Computed values

IrSi (P21/c), +1.2% biaxial strain in the (001) plane by r²SCAN => DOS within ~0.2 eV of E_F 0.083 states/eV per atom, energy difference ΔE with respect to the unstrained lattice 4.775 meV/atom, direction-averaged in-plane stress σ_ip (positive for tension) 4.557 GPa
SiO₂ (silicon dioxide) (P6₂22), +1.2% axial strain in the [0001] direction by MACE-MPA-0 (machine-learned potential) => volume 14.0 A^3/atom; vs experiment: unstrained SiO2 (P6222): volume 13.23 Å³/atom (diffraction)
Ga2Al3P5 (R3m) by PET-MAD-S 1.6 (machine-learned potential) => volume 20.4 A^3/atom
NaLiZnS2 (P3m1), -0.75% biaxial strain in the (0001) plane by rSCAN => volume 18.0 A^3/atom
Pt2 S2 Se4 Ti1 (P3m1) by r2SCAN+D3(BJ) => DOS within ~0.2 eV of E_F 0.211 states/eV per atom
Bi1 Ge1 Rb1 (P6₃mc) by HSE (remark: doubtful: it includes the strain energy of another functional's geometry) => heat of formation -0.17 eV atom⁻¹
In1 Mn2 Pb1 Pd4 (R3̄m) by GGA-PBEsol => DOS within ~0.2 eV of E_F 0.456 states/eV per atom, spin polarisation near the Fermi level -13.68 %, Hill-averaged shear modulus G_H 27.26 GPa, E_VRH 76.80 GPa, c11 211.7 GPa, c12 116.5 GPa
2H-germanium carbide, (0001) plane strained biaxially by -2.25%, remaining dimensions unchanged by GW (G0W0 from PBE) => computed VBM–CBM gap 2.94 eV
C1 Fe2 Ge2 La1 Y1 (Cm), -0.5% axial strain in the [100] direction by GGA-PBEsol => DOS within ~0.2 eV of E_F 0.528 states/eV per atom, energy difference ΔE with respect to the unstrained lattice 0.310 meV/atom, uniaxial stress (tension positive) -1.087 GPa
hafnium indium carbide MAX phase (P6₃/mmc) by AM05 => DOS within ~0.2 eV of E_F 0.249 states/eV per atom
Lu2ZnNi2 (Immm), -3% uniaxial strain along [100] by HSE => computed VBM–CBM gap 0.00 eV
Cs2 F6 Ga1 K1 (Fm3̄m), +2% axial strain in the [001] direction by r²SCAN => energy difference ΔE with respect to the unstrained lattice 0.891 meV/atom, uniaxial stress (tension positive) 1.228 GPa
Al1 Ir1 Mg1 Ti1 (F4̄3m) by PBEsol+DMFT => largest screened d-shell local moment in the paramagnetic phase 0.056 Bohr magnetons, maximum equal-time d-shell moment 1.635 Bohr magnetons
Ca2 Ga1 Pt2 Sn3 (Cm), P = 0.5 GPa by HSE => volume 21.7 A^3/atom
ScAlN2 (R-3m) by r²SCAN => calculated density 4.213 g/cm3, mean distance to the closest neighbouring atom 2.116 Å, cell parameter a 3.040 Å, c 14.77 Å, ⟨d⟩ from the Al site to its 6 NNs 2.086 Å
Ag3Cu2NiSn2 (R3m), at 8 GPa by GGA-PBEsol => volume 15.0 A^3/atom
Si2C3 (C2/m), +1% uniaxial strain along [100] by GFN1-xTB (tight binding) => effective mass of electrons 0.82 m_e
Al4 Co1 Cu1 (C2/m) by MACE-MPA-0 (machine-learned potential) => heat of formation -0.22 eV atom⁻¹
C₅H₃Br₂N (Fmm2) by LDA => frequency of the lowest Γ-point optical mode (negative values denote imaginary frequencies) 37.71 cm⁻¹
Ni3 Te4 (R3̄m) by r²SCAN => volume 20.6 A^3/atom
Nb2 Pd3 S8 (P3̄m1) by r2SCAN+rVV10 => heat of formation -0.75 eV atom⁻¹
C7H5P (Pc), -0.5% uniaxial strain along [010] by HSE06+BSE => spectral position of the lowest-energy bright exciton 2.835 eV
C₈H₈ClNO₆ (P1̄) by HSE06+D3 => maximum first-shell bond length around hydrogen 1.086 Å
γ-trititanium pentaoxide, sheared by +1.5% between the [010] and [100] axes by GFN1-xTB (tight binding) => energy difference ΔE with respect to the unstrained lattice 0.402 meV/atom, shear stress component 0.914 GPa